Calculated properties

[PBEsol] M'-YTaO4, biaxially strained by +0.8% in the (001) plane: volume = 12.2 Å³ per atom [measured: unstrained YTaO4 (P2/c): volume = 12.22 Å³/atom (diffraction)]
[PBEsol] WAl2 (space group Fm-3m): N(E) within ~0.2 eV of EF = 1.134 states/eV per atom, mean Fermi velocity ⟨vF⟩ = 3.830 10⁵ m/s
[PBEsol] BaPbZr2O6 (space group Pmm2), -0.5% uniaxial strain parallel to [010]: energy relative to the unstrained structure = 0.272 meV/atom, σ_uniaxial (tensile > 0) = -1.133 GPa
[PBE] Ti3CN2 (space group P-3m1), biaxially strained by +1% in the (0001) plane: softest optical mode frequency at q = 0 (negative if unstable) = 160.3 cm⁻¹